First-principles data

| Formula | Symmetry | measured | Method | Volume [Å³/atom] |
|---|---|---|---|---|
| Li3AgCd2Ge2Se6Te2 | P1 | - | r²SCAN | 26 |
| wurtzite CdSe | P63mc | volume 28.05 Å³/atom (diffraction) | r²SCAN | 29 |
| Li2AgScBi2 | Cm | - | PET-MAD-S 1.6 (machine-learned potential) | 22 |
| MgAl2GeO6 | C2/c | - | MACE-MPA-0 (machine-learned potential) | 12 |
| Sc2AsSb | R-3m | - | PET-OMat-S (machine-learned potential) | 23 |
| Ir$_{4}$Rh$_{6}$Ni$_{3}$Pt | P1 | - | PET-OMat-S (machine-learned potential) | 14 |
| CoNiZnGe | F-43m | - | PBEsol | 12 |
| ordered Sn$_{0.6}$Si$_{0.4}$ | Imm2 | - | GFN1-xTB (tight binding) | 29 |
| ordered Zr$_{2}$FePtSb$_{1.5}$As$_{0.5}$ | C2 | - | HSE06 | 19 |
| TiPdIn | P-62m | - | PBEsol | 17 |
| CaScTiPt2 | I-4m2 | - | r²SCAN | 21 |
| RhAu$_{2}$Zn$_{3}$ | P4/mmm | - | PBEsol | 15 |
| YPt$_{2}$GaGe | P4/nmm | - | PBEsol | 18 |
| CaNi$_{4}$Ga$_{6}$ | P-6m2 | - | HSE06 | 15 |
| Eu2ZnIn3 | Cm | - | HSE06 | 28 |
| Hg3Cd3Se2Te4 | Pmm2 | - | r²SCAN | 33 |
| La$_{3}$IrNi$_{2}$Zn$_{3}$ | P-62m | - | SevenNet-0 (machine-learned potential) | 20 |
| Li$_{9}$BiSb$_{2}$ | Immm | - | PBEsol | 18 |
| CaLaYAg | P4mm | - | r²SCAN+D3(BJ)-ATM | 31 |
| TaNb$_{4}$CN$_{4}$ | I4mm | - | PBEsol | 11 |
| Zr$_{3}$ZnIn$_{2}$ | P4/mmm | - | MACE-MPA-0 (machine-learned potential) | 21 |
| CsAlTe$_{2}$ | I4/mcm | - | PET-OMAD-S (machine-learned potential) | 36 |
| Cs$_{2}$SrZn$_{2}$Se$_{4}$ | C2/m | - | r²SCAN | 31 |
| Nb$_{2}$Co$_{3}$Cu | Ama2 | - | MACE-MPA-0 (machine-learned potential) | 13 |